Computed values

Calculations on monoclinic Al$_{4}$InPAs$_{4}$ (space group Cm) with LAK (remark: doubtful) yield a mean electron effective mass of 0.36 electron masses.
With revTPSS, we obtain for orthorhombic FeMg$_{2}$O$_{4}$ (space group Fddd) a density of states within about 0.4 eV of the Fermi level of 0.386 states/eV per atom, a spin polarisation near the Fermi level of 100 % and a largest spin moment on one atom of 3.260 μB.
With r²SCAN, we obtain for the In$_{Si}$ defect (site 2 of 3) in orthorhombic Ir$_{3}$RuY$_{2}$Si$_{4}$ (space group C222) (sublattice concentration 1/12) a density of states within about 0.4 eV of the Fermi level of 0.461 states/eV per atom.
Calculations on the neutral S$_{i}$ defect in triclinic VMo$_{3}$S$_{3}$Te$_{5}$ (space group P1) (supercell of 24 atoms) with r²SCAN (remark: doubtful: the cells may differ in a second way, such as a distortion that only some of them made, so their differences needn't come from the stated change) yield a density of states within about 0.4 eV of the Fermi level of 0.303 states/eV per atom.
With r²SCAN, we obtain for the tetragonal Al$_{3}$Co$_{2}$Fe(110) surface (space group P4/mmm) (4.0 Å thick) a density of states within about 0.2 eV of the Fermi level of 0.556 states/eV per atom, a spin polarisation near the Fermi level of -26.29 % and a largest spin moment on one atom of 2.677 μB.
With r2SCAN+rVV10, we obtain for a neutral K vacancy (site 1 of 2) in K3CoN6O12 (space group Fm-3) (44-atom cell, from the pure elements) a formation energy of 5.71 eV.
With mBEEF, we obtain for the monoclinic Pt$_{3}$S$_{4}$Te$_{2}$(110) surface (space group C2/m) (11.3 Å thick) (remark: doubtful: it includes the strain energy of another functional's geometry) a surface energy of 1.04 J/m².
Calculations on trigonal In$_{3}$Ir$_{2}$ (space group P$\bar{3}$m1) with GGA-PBEsol (remark: without LO-TO splitting) yield a highest zone-center phonon frequency of 199 cm⁻¹.
Calculations on orthorhombic V$_{2}$Sr$_{3}$O$_{5}$H$_{2}$ (space group Immm) with GGA-PBEsol (remark: not the ground state) yield a formation energy of -2.18 eV per atom.
Calculations on tetragonal Ga$_{8}$Mg (space group I4/mmm) with r²SCAN yield a volume of 17.9 Å³ per atom.
Calculations on Ga substituting for Zn in Sc3ZnAl2 (space group P4/mmm) (1 in 4) with rev-vdW-DF2 (remark: doubtful: it includes the strain energy of another functional's geometry) yield a substitution energy of -0.44 eV.
With r2SCAN+SOC, we obtain for the Ti$_{Ta}$ defect (site 1 of 2) in orthorhombic RhTa (space group Pmma) (sublattice concentration 1/12) a density of states within about 0.4 eV of the Fermi level of 0.815 states/eV per atom.
Calculations on Nb substituting for Ti in MgTiTa2O8 (space group C2) (1 in 4) with GGA-PBEsol (remark: doubtful: the moment doesn't fit the electron count, so bands are partly filled on this k-mesh) yield a net spin moment of the cell of 0.624 μB and a largest spin moment on one atom of 0.132 μB.
Calculations on cubic Ni$_{3}$CoFe$_{12}$ (space group Pm$\bar{3}$m) with LDA yield a net magnetic moment of 2.02 μB per atom.
Measurements on undoped NbLiO3 (trigonal, R3c) find a band gap of 4.0 eV. With HSE06, we obtain for the Zr$_{Li}$ defect in ferroelectric NbLiO$_{3}$ (sublattice concentration 1/8) (remark: doubtful) a calculated widest gap near the Fermi level of 4.251 eV, a net spin moment of the cell of 0.250 μB and a largest spin moment on one atom of 0.050 μB.
Calculations on the (0001) surface of VRh3 (space group P63/mmc) (10.7 Å film) with LDA yield a work function of 5.09 eV.
Calculations on Zr5AgIn4 (space group P4/mmm) with r2SCAN+rVV10 yield a density of states within about 0.2 eV of the Fermi level of 0.589 states/eV per atom.
With r2SCAN+SOC, we obtain for hexagonal Bi$_{2}$PtSr$_{6}$ (space group P$\bar{6}$2m) (remark: doubtful: it includes the strain energy of another functional's geometry) a formation energy of -0.79 eV per atom.
As measured, Fe3Ge (Fm-3m) has a = 5.77 Å (nanostructure, HAADF-STEM). With GGA-PBEsol, we obtain for D03 Fe$_{3}$Ge a lattice constant a of 5.635 Å, a density of 8.918 g/cm³, a mean distance to the nearest neighbour of 2.440 Å and a mean distance from Ge to its 8 nearest neighbours of 2.440 Å.
Calculations on the hexagonal RuY$_{6}$Sb$_{2}$(10$\bar{1}$0) surface (space group P$\bar{6}$2m) (21.1 Å thick) with WC (remark: doubtful: it includes the strain energy of another functional's geometry) yield a surface energy of 1.01 J/m².
With r²SCAN, we obtain for MoVSe2Te2 (space group Pm) a density of states within about 0.4 eV of the Fermi level of 0.420 states/eV per atom, a spin polarisation near the Fermi level of -27.70 % and a largest spin moment on one atom of 1.064 μB.
Calculations on the neutral V$_{Cl}$ defect (site 4 of 5) in rhombohedral CuLi$_{4}$Cl$_{5}$ (space group R3m) (supercell of 40 atoms) with BEEF-vdW yield a net spin moment of the cell of 1.001 μB and a largest spin moment on one atom of 0.013 μB.
When undoped TaBiO4 (P-1) is measured, the band gap is 2.77 eV (powder, UV-visible diffuse reflectance). Calculations on the Zn$_{Bi}$ defect (site 2 of 2) in β-TaBiO$_{4}$ (sublattice concentration 1/4) with HSE06 yield a calculated widest gap near the Fermi level of 3.467 eV, a calculated gap between filled and empty levels of 0.427 eV, a net spin moment of the cell of 1 μB and a largest spin moment on one atom of 0.206 μB.
Calculations on Ag5AuSn2 (space group Amm2) with r²SCAN yield a density of 10.47 g/cm³, a mean distance to the nearest neighbour of 2.846 Å, a lattice constant a of 9.273 Å, a lattice constant b of 3.044 Å, a lattice constant c of 10.94 Å and a mean distance from Au to its 8 nearest neighbours of 2.895 Å.